Computed values

Q: What does PBE0@PBE give for 3R-MoS2 (R3m)?
A: The theoretical energy gap is 1.9 eV.

Experiment gives bulk MgO (Fm-3m) a band gap of 7.77 eV.
Task: estimate the PBE0@PBE result for a (110) slab of magnesium oxide (6.0 Å thin film).
Answer: theoretical energy gap 4.3 eV

Task: estimate the DFT (PBE) result for a (100) slab of IrRh₂Sn (I4/mmm) (7.9 Å thin film).
Answer: theoretical energy gap 0.0 eV

In the lab, AgBr (Fm-3m) shows a band gap of 2.5 eV (powder, UV-vis diffuse reflectance).
Q: What does DFT (r2SCAN) give for AgBr (F-43m)?
A: The theoretical energy gap is 1.5 eV.